Simulation summary

With DFT-r2SCAN, we obtain for ScGaAl2N4 (P3m1) a lattice constant a of 3.217 Å, a lattice constant c of 10.40 Å, a density of 4.003 g/cm³, a mean distance to the nearest neighbour of 1.931 Å, a shortest distance from N to its first shell of neighbours of 1.895 Å and a longest distance from N to its first shell of neighbours of 2.159 Å.
Calculations on Hf3SSe2Te3 (P3m1) with r2SCAN+D3(BJ) yield a lattice constant a of 3.829 Å, a lattice constant c of 19.40 Å, a density of 7.472 g/cm³, a mean distance to the nearest neighbour of 2.734 Å, a shortest distance from Te to its first shell of neighbours of 2.856 Å and a longest distance from Te to its first shell of neighbours of 2.887 Å.
With DFT-r2SCAN, we obtain for Ni5PtB6 (Cm) a lattice constant a of 4.854 Å, a lattice constant b of 8.405 Å, a lattice constant c of 5.645 Å, a density of 8.328 g/cm³, a mean distance to the nearest neighbour of 1.911 Å and a β of the conventional cell of 106.6 °.
With r2SCAN+rVV10, we obtain for orthorhombic GeS (Pnma) (+0.8% axial strain in the [001] direction) a lattice constant a of 10.57 Å, a lattice constant b of 3.596 Å, a lattice constant c of 4.456 Å, a density of 4.104 g/cm³, a mean distance to the nearest neighbour of 2.421 Å and a shortest distance from S to its first shell of neighbours of 2.421 Å. When GeS (Pnma) is measured, a = 10.481, b = 3.646, c = 4.299 Å (diffraction, on the paper's own axes). When unstrained GeS (Pnma) is measured, the density is 4.24 g/cm³ (single crystal, 298 K).
Calculations on Li2Nb2Se3S (P3m1) (+1.5% axial strain in the [11-20] direction) with DFT-HSE06 yield a lattice constant a of 3.457 Å, a lattice constant c of 13.35 Å, a density of 5.583 g/cm³, a mean distance to the nearest neighbour of 2.570 Å, a shortest distance from Nb to its first shell of neighbours of 2.506 Å and a longest distance from Nb to its first shell of neighbours of 2.610 Å.
Calculations on Fr2AgAsCl6 (Fm-3m) with DFT-r2SCAN yield a lattice constant a of 10.51 Å, a density of 4.821 g/cm³, a mean distance to the nearest neighbour of 2.782 Å, a shortest distance from Ag to its first shell of neighbours of 2.731 Å and a longest distance from Ag to its first shell of neighbours of 2.731 Å.
Calculations on Li2BaCaSb2 (P-3m1) with DFT-r2SCAN yield a lattice constant a of 4.841 Å, a lattice constant c of 8.285 Å, a density of 4.294 g/cm³ and a mean distance to the nearest neighbour of 3.011 Å.
With DFT-r2SCAN, we obtain for Sc8Si5C (I-4) a lattice constant a of 7.954 Å, a lattice constant c of 8.253 Å, a density of 3.257 g/cm³ and a mean distance to the nearest neighbour of 2.548 Å.
With DFT-r2SCAN, we obtain for 8H-SiC (+3% axial strain in the [1-100] direction) a lattice constant a of 3.144 Å, a lattice constant c of 20.09 Å, a density of 3.152 g/cm³, a mean distance to the nearest neighbour of 1.891 Å, a shortest distance from Si to its first shell of neighbours of 1.889 Å and a longest distance from Si to its first shell of neighbours of 1.922 Å. Experimentally, unstrained SiC (8H, P63mc) has a = 3.079, c = 20.147 Å (300 K). Experimentally, unstrained SiC (hexagonal, P63mc) has a density of 3.2 g/cm³ (300 K).
With HSE06+D3, we obtain for gamma-GaSe a lattice constant a of 3.762 Å, a lattice constant c of 24.52 Å, a density of 4.929 g/cm³, a mean distance to the nearest neighbour of 2.454 Å, a shortest distance from Ga to its first shell of neighbours of 2.449 Å and a longest distance from Ga to its first shell of neighbours of 2.459 Å. As measured, it has a = 3.75, c = 23.91 Å (rhombohedral, 12 atoms per hexagonal cell, Se-rich, 52 to 53.5 at.% Se). As measured, GaSe (hexagonal, P63/mmc) has a density of 5.03 g/cm³.
With HSE06+D3, we obtain for ZnAsS3 (C2/m) a lattice constant a of 6.073 Å, a lattice constant b of 10.53 Å, a lattice constant c of 6.915 Å, a density of 3.727 g/cm³, a mean distance to the nearest neighbour of 2.231 Å and a β of the conventional cell of 107.5 °.
With r2SCAN+rVV10, we obtain for h-BN (P6_3/mmc) (at p = 4 GPa) a lattice constant a of 2.495 Å, a lattice constant c of 6.039 Å, a density of 2.532 g/cm³, a mean distance to the nearest neighbour of 1.440 Å, a shortest distance from B to its first shell of neighbours of 1.440 Å and a longest distance from B to its first shell of neighbours of 1.440 Å. In experiments on BN (hexagonal (h-BN), P63/mmc) at ambient pressure, a = 2.5, c = 6.66 Å. In experiments on BN (hexagonal, P63/mmc) at ambient pressure, the density is 2.2 g/cm³.
With DFT-r2SCAN, we obtain for MoPd4 (R-3m) (+1.5% (0001) biaxial strain) a lattice constant a of 2.805 Å, a lattice constant c of 33.61 Å, a density of 11.35 g/cm³, a mean distance to the nearest neighbour of 2.749 Å, a shortest distance from Mo to its first shell of neighbours of 2.721 Å and a longest distance from Mo to its first shell of neighbours of 2.805 Å.
With DFT-r2SCAN, we obtain for LaPtSn (P-6m2) (-1.2% biaxial strain in the (11-20) plane) a lattice constant a of 4.670 Å, a lattice constant c of 3.894 Å, a density of 10.09 g/cm³, a mean distance to the nearest neighbour of 2.892 Å, a shortest distance from Pt to its first shell of neighbours of 2.714 Å and a longest distance from Pt to its first shell of neighbours of 2.715 Å.
Calculations on Sc5Co4Ni (P4/mmm) with DFT-r2SCAN yield a lattice constant a of 3.151 Å, a lattice constant c of 15.62 Å, a density of 5.558 g/cm³, a mean distance to the nearest neighbour of 2.706 Å, a shortest distance from Co to its first shell of neighbours of 2.687 Å and a longest distance from Co to its first shell of neighbours of 2.748 Å.
Calculations on alpha-Sn (Fd-3m) with DFT-r2SCAN yield a lattice constant a of 6.567 Å, a density of 5.569 g/cm³, a mean distance to the nearest neighbour of 2.843 Å and a mean distance from Sn to its 4 nearest neighbours of 2.843 Å. When Sn (Fd-3m) is measured, a = 6.46 Å (gray tin, diamond, 298 K) and the density is 5.75 g/cm³ (gray tin).
With DFT-HSE06, we obtain for Mg2HgZn2Se5 (R3m) a lattice constant a of 4.163 Å, a lattice constant c of 51.27 Å, a density of 5.016 g/cm³ and a mean distance to the nearest neighbour of 2.529 Å.
Calculations on chalcopyrite CuInS2 (I-42d) (+3% biaxial strain in the (001) plane) with DFT-HSE06 yield a lattice constant a of 5.717 Å, a lattice constant c of 10.76 Å, a density of 4.580 g/cm³, a mean distance to the nearest neighbour of 2.399 Å, a shortest distance from Cu to its first shell of neighbours of 2.369 Å and a longest distance from Cu to its first shell of neighbours of 2.369 Å. As measured, unstrained CuInS2 (I-42d) has a = 5.51, c = 11.06 Å (experimental value quoted from Hahn et al.). As measured, unstrained CuInS2 (chalcopyrite, I-42d) has a density of 4.75 g/cm³.
With DFT-r2SCAN, we obtain for Ca4BiTe2I (I4/mmm) a lattice constant a of 6.416 Å, a lattice constant c of 13.04 Å, a density of 4.650 g/cm³ and a mean distance to the nearest neighbour of 3.159 Å.
Calculations on Mg2NiO3 (Immm) (-1% axial strain in the [100] direction) with DFT-HSE06 yield a lattice constant a of 2.938 Å, a lattice constant b of 4.200 Å, a lattice constant c of 8.884 Å, a density of 4.706 g/cm³, a mean distance to the nearest neighbour of 2.083 Å and a shortest distance from Mg to its first shell of neighbours of 2.076 Å.
With r2SCAN+D3(BJ), we obtain for ZrTe2 (R-3m) (-0.5% (0001) biaxial strain) a lattice constant a of 3.966 Å, a lattice constant c of 20.96 Å, a density of 6.046 g/cm³, a mean distance to the nearest neighbour of 2.900 Å, a shortest distance from Zr to its first shell of neighbours of 2.900 Å and a longest distance from Zr to its first shell of neighbours of 2.900 Å. In the lab, unstrained ZrTe2 (P-3m1) shows a density of 6.38 g/cm³.
Calculations on PdIn (Pm-3m) (-1% biaxial strain in the (111) plane) with DFT-r2SCAN yield a lattice constant a of 3.256 Å, a density of 10.65 g/cm³, a mean distance to the nearest neighbour of 2.807 Å, a shortest distance from Pd to its first shell of neighbours of 2.807 Å, a longest distance from Pd to its first shell of neighbours of 2.857 Å and a strain normal to the (111) plane of 0.983 %. In experiments on unstrained PdIn (Pm-3m), a = 3.243 Å.
With DFT-r2SCAN, we obtain for YScSe2 (R3m) a lattice constant a of 3.877 Å, a lattice constant c of 20.55 Å, a density of 5.433 g/cm³ and a mean distance to the nearest neighbour of 2.750 Å.
Calculations on NbN (Pm-3m) with DFT-r2SCAN yield a lattice constant a of 4.243 Å, a density of 6.972 g/cm³, a mean distance to the nearest neighbour of 2.122 Å and a mean distance from Nb to its 4 nearest neighbours of 2.122 Å. Experiment gives NbN (phase not stated) a density of 8.4 g/cm³ (298 K).